Simulation summary

When GaO(OH) (Pnma) is measured, the volume is 8.21 Å³/atom (303 K, diffraction). r²SCAN+D4 gives α-GaO(OH) a volume of 8 Å³ per atom.

As measured, Mn3IrN (Pm-3m) has a volume of 11.98 Å³/atom (diffraction). r²SCAN gives antiperovskite Mn3IrN (Pm-3m) a volume of 12 Å³ per atom.

Measurements on LiBO2 (P21/c) find a volume of 9.26 Å³/atom (diffraction). r²SCANh predicts that LiBO$_{2}$ (Pc) has a volume of 9 Å³ per atom.

r²SCAN gives KCrMoF$_{6}$ (I-4m2) a volume of 16 Å³ per atom.